Computed values

CsCl-type FeRh by GGA-PBEsol -> lattice constant a 2.975 Å, density 10.01 g/cm³, mean distance to the nearest neighbour 2.576 Å, shortest distance between two atoms 2.576 Å; vs measured: a = 2.99 Å (B2 (CsCl-type))
indium gallium aluminum nitride (In2GaAlN4) (space group No. 82), Cd_{In} center (site 1 of 2), 1 of 8 replaced by GGA-PBE -> lattice constant a 4.780 Å, lattice constant c 9.392 Å, mean distance from the doped site to its 4 nearest neighbours 2.254 Å, change in volume per atom 0.354 %